At the r²SCAN level, orthorhombic Ta$_2$WC$_3$ in Pnma shows a volume per atom of 11 Å³/atom. At the r²SCAN level, orthorhombic Mn$_6$SiB$_2$ in Immm shows a volume per atom of 10 Å³/atom. According to r²SCAN, Ni2ZrSn in Fm-3m has a shear modulus of 54 GPa and an elastic modulus of 146 GPa. According to r²SCAN+U+rVV10, trigonal nickel perrhenate in P-3m1 (remark: the magnetic order is undecided) has a magnetic moment of 0.2 Bohr magnetons per atom. According to HSE, rhombohedral LaAgTi$_2$O$_6$ in R32 has a calculated smallest valence-to-conduction band separation at the same k-point of 3.03 eV. At the r²SCAN+rVV10 level, ZnSnF6 in Fm-3m shows a volume per atom of 16 Å³/atom. As measured, ZnSnF6 (R-3) has a volume of 13.55 Å³/atom (diffraction). According to r²SCAN, the (130) surface of Ta3SiN in Cmcm has a specific surface energy of 1.6 J m⁻². At the r²SCAN level, CaPd4Al in P4/mmm shows an E$_{form}$ of -0.7 eV/atom. According to r²SCAN, monoclinic KMnW$_2$O$_8$ in C2/c has a free energy of adsorption ΔG$_{ads}$ of OH of 1.17 eV, a η$_{OER}$ of 0.85 V, a Gibbs free energy change for converting adsorbed OH to adsorbed O of 2.08 eV and an absolute difference between 1.6 eV and the free energy change of the OH-to-O step of 0.48 eV. According to r²SCAN+U, monoclinic ferric oxide in C2/m has a maximum on-site magnetic moment of 3.96 μ_B, a magnetic polarization J of 0.53 T and a ferromagnetic stabilization energy relative to the lowest competing magnetic order of -271 meV per magnetic atom. In experiments on Fe2O3 (R-3c), the ordered moment is 4.6 μB (for Fe). In experiments on Fe2O3 (γ, spinel, Fd-3m), the saturation magnetisation is 0.52 T (293 K). At the r²SCAN level, tetragonal LiZn$_2$BS$_4$ in I-42m shows a magnetic moment of 0.0 Bohr magnetons per atom. At the r²SCAN level, orthorhombic BaPdSe$_2$ in Cmcm shows a shear modulus of 18 GPa and an elastic modulus of 47 GPa. According to r²SCAN, the barium scandium gallium selenide Ba2ScGaSe5 in Cmc21, no. 36 has a mass per unit volume of 5.07 g/cm^3, an E$_{hull}$ (compound itself excluded from the hull) of 4 meV/atom and a crystal binding energy relative to isolated atoms of 4.47 eV/atom. At the r²SCAN level, He$_{\mathrm{i}}$ in hexagonal HfNiAs in P6$_3$/mmc shows a Δμ$_{tot}$ of the cell upon incorporation of a single He atom of 0.00 μ_B. According to r²SCAN, hexagonal MnTa$_3$O$_6$ in P6$_3$22 has a calculated bandgap of 0.0 eV. At the r²SCAN level, trigonal ZrCu$_2$P$_2$ in P-3m1 shows an E$_{form}$ of -0.8 eV/atom. According to HSE, cubic Ba$_4$Ir$_6$O$_{19}$ in I23 has a calculated bandgap of 0.7 eV. At the r²SCAN+rVV10 level, monoclinic In$_5$Te$_6$ in C2/m shows an E$_{form}$ of -0.4 eV/atom. At the r²SCAN+rVV10 level, orthorhombic Rb$_3$NbTeS$_3$ in Pmc2$_1$ shows a mass per unit volume of 3.47 g/cm^3, an E$_{hull}$ (compound itself excluded from the hull) of 24 meV/atom and a crystal binding energy relative to isolated atoms of 3.96 eV/atom. At the r²SCAN level, HfZrOs2Ir2Al2 in P-4m2 shows a magnetic moment of 0.0 Bohr magnetons per atom. According to r²SCAN, monoclinic Nd$_2$GaIrO$_6$ in P2$_1$/c has a mass per unit volume of 8.93 g/cm^3 and an E$_{hull}$ (compound itself excluded from the hull) of 45 meV/atom. According to r²SCAN, hexagonal La$_5$NiBi$_3$ in P-62m has a volume per atom of 31 Å³/atom. At the r²SCAN+rVV10 level, orthorhombic MnHf$_3$Se$_7$ in Pnma shows a maximum on-site magnetic moment of 4.28 μ_B, a magnetic polarization J of 0.00 T and a ferromagnetic stabilization energy relative to the lowest competing magnetic order of -131 meV per magnetic atom. According to r²SCAN+D4, trigonal germanium diiodide in P-3m1 has an E$_{form}$ of -0.3 eV/atom. In the lab, GeI2 (trigonal, P-3m1) shows a formation enthalpy of -78 kJ/mol, or -0.269 eV/atom. According to r²SCAN+rVV10, Ca12Mg6Sb4As2S9 in C2/m has a mass per unit volume of 3.18 g/cm^3, an E$_{hull}$ (compound itself excluded from the hull) of 79 meV/atom and a crystal binding energy relative to isolated atoms of 4.22 eV/atom. At the r²SCAN level, monoclinic Zr$_2$O$_3$S in P2$_1$ shows a mass per unit volume of 5.05 g/cm^3, an E$_{hull}$ (compound itself excluded from the hull) of 105 meV/atom and a crystal binding energy relative to isolated atoms of 6.97 eV/atom. According to HSE, triclinic Lu$_3$GeV$_7$WO$_{24}$ in P1 has a maximum on-site magnetic moment of 0.74 μ_B, a magnetic polarization J of 0.00 T and a ferromagnetic stabilization energy relative to the lowest competing magnetic order of -5 meV per magnetic atom. At the r²SCAN level, tetragonal indium vanadate in I4$_1$/amd shows a magnetic moment of 0.0 Bohr magnetons per atom. According to r²SCAN+rVV10, the (013) surface of orthorhombic germanium disulfide in I2$_1$2$_1$2$_1$ (remark: may be polar) has a specific surface energy of 0.4 J m⁻². At the r²SCAN level, monoclinic Ni$_2$Pt in P2$_1$/m shows a bulk elastic modulus of 214 GPa. According to r²SCAN, the (100) surface of orthorhombic Pt$_5$Cu$_2$Si in Pbam has a specific surface energy of 1.8 J m⁻². At the r²SCAN level, monoclinic Cu$_{11}$Au$_7$Si$_2$ in C2/m shows a volume per atom of 14 Å³/atom.